{"formula": "MnCdSe2", "sg": "P-3m1", "xc": "r2SCAN meta-GGA", "remark": "not the ground state", "magnetization M [Bohr magnetons per atom]": 1.25}
{"formula": "In2YN3", "sg": "Immm", "case": "under biaxial strain of +1.6% in the (001) plane", "xc": "GW (G0W0@PBE)", "calculated band-gap energy [eV]": 0.55}
{"formula": "MnCoKAs2", "sg": "I-4m2", "xc": "DFT (PBEsol)", "D(E) averaged from about 0.2 eV below to about 0.2 eV above EF [states/eV per atom]": 0.383, "spin polarization near the Fermi level [%]": -29.67, "maximum spin magnetic moment on a single atom [μB]": 2.058}
{"formula": "CuW", "sg": "R-3m", "xc": "DFT (PBEsol)", "V/N [Å³/atom]": 13.9}
{"formula": "Cd3Pd3As2", "sg": "Pm", "xc": "DFT (PBEsol)", "DOS at the Fermi level [states/eV per atom]": 0.403}
{"formula": "InGaAsSb", "sg": "Pmm2", "case": "uniaxial strain ε = +2% along [010]", "xc": "PET-OMat-S (machine-learned potential)", "energy relative to the unstrained structure [meV per atom]": 2.602, "stress along the uniaxial loading direction (positive for tension) [GPa]": 1.390}
{"formula": "GaInTe2", "sg": "I222", "case": "uniaxial strain ε = -1% along [100]", "xc": "PET-OMat-S (machine-learned potential)", "V/N [Å³/atom]": 31.2}
{"formula": "Zn2Na2CSe", "sg": "P4mm", "case": "+3% axial strain along [110] at fixed cross-section", "xc": "HSE06@PBE", "calculated band-gap energy [eV]": 1.06}
{"formula": "GaAl5N6", "sg": "P3m1", "xc": "DFT-LDA", "calculated min. direct gap [eV]": 3.268}
{"formula": "SiGe", "sg": "P-3m1", "case": "uniaxial strain ε = -3% along [0001]", "xc": "DFT (PBEsol)", "calculated band-gap energy [eV]": 0.23, "measured": "Si0.5Ge0.5 (alloy, amorphous): optical gap = 1.45 eV (film, hydrogenated a-Si,Ge:H, about 50 at.% Ge, glow discharge, Tauc plot)"}
{"formula": "Mo3VP4", "sg": "Pmm2", "xc": "DFT (PBE)", "V/N [Å³/atom]": 14.3}
{"formula": "FeTaO4", "sg": "F222", "xc": "MACE-MPA-0 (machine-learned potential)", "G_VRH [GPa]": 61.86, "aggregate Young's modulus Y (VRH) [GPa]": 165.2, "highest zone-center phonon frequency of the computed cell [cm^-1]": 853.5, "Poisson's ratio (Voigt–Reuss–Hill average)": 0.335, "aggregate compressional wave velocity VP [km/s]": 6.210, "isotropic aggregate VS [km/s]": 3.091}
{"formula": "MnO2", "sg": "P42nm", "case": "-3% biaxial strain in the (001) plane", "xc": "DFT (PBE)", "V/N [Å³/atom]": 9.1, "measured": "unstrained MnO2 (P42/mnm): volume = 9.25 Å³/atom (diffraction)"}
{"formula": "Ni2PtRu2Si10", "sg": "R3m", "xc": "PET-OMat-S (machine-learned potential)", "remark": "without LO-TO splitting", "top zone-centre optical mode [cm^-1]": 362}
{"formula": "MoWS4", "case": "atomically thin sheet, in-plane uniaxial ε = +3%, ⊥ shortest lattice translation", "xc": "Stillinger-Weber (force field)", "energy relative to the unstrained structure [meV per atom]": 8.366, "uniaxial stress as force per unit width (positive for tension) [N/m]": 3.125}
{"formula": "AlNb", "sg": "P-6m2", "xc": "PET-OMat-S (machine-learned potential)", "V/N [Å³/atom]": 17.5}
{"formula": "PbZrO3", "sg": "I4/m", "case": "on the lattice of PbTiO3", "xc": "r²SCAN+rVV10", "directionally averaged hole effective mass (harmonic mean) [mₑ]": 1.321}
{"formula": "Zn4SSe2Te", "sg": "I-4", "xc": "DFT-LDA", "calculated band-gap energy [eV]": 0.92}
{"formula": "AlIn3Sc2N6", "sg": "Fmmm", "case": "Fmmm ordered phase, 67% dissimilar pairs", "xc": "r2SCAN meta-GGA", "remark": "doubtful", "directionally averaged hole effective mass (harmonic mean) [mₑ]": 0.597}
{"formula": "PbSe", "sg": "I4/mmm", "xc": "rev-vdW-DF2", "V/N [Å³/atom]": 29.3, "measured": "PbSe (Fm-3m): volume = 28.67 Å³/atom (298 K, diffraction)"}
{"formula": "SnSiC2", "sg": "P3m1", "xc": "DFT (PBEsol)", "electron effective mass [mₑ]": 0.33}
{"formula": "VPb3N3", "sg": "Cmcm", "xc": "DFT (PBE)", "D(E) averaged from about 0.4 eV below to about 0.4 eV above EF [states/eV per atom]": 0.330}
{"formula": "VZrHfN3", "sg": "P3m1", "xc": "DFT (PBE)", "remark": "doubtful", "lattice parameter along the a axis [Å]": 3.163, "c lattice constant [Å]": 7.546, "mass density [g/cm³]": 9.211, "average nearest-neighbor distance [Å]": 2.188}
{"formula": "NbTaO5", "sg": "Pm", "xc": "DFT (PBE)", "V/N [Å³/atom]": 14.1}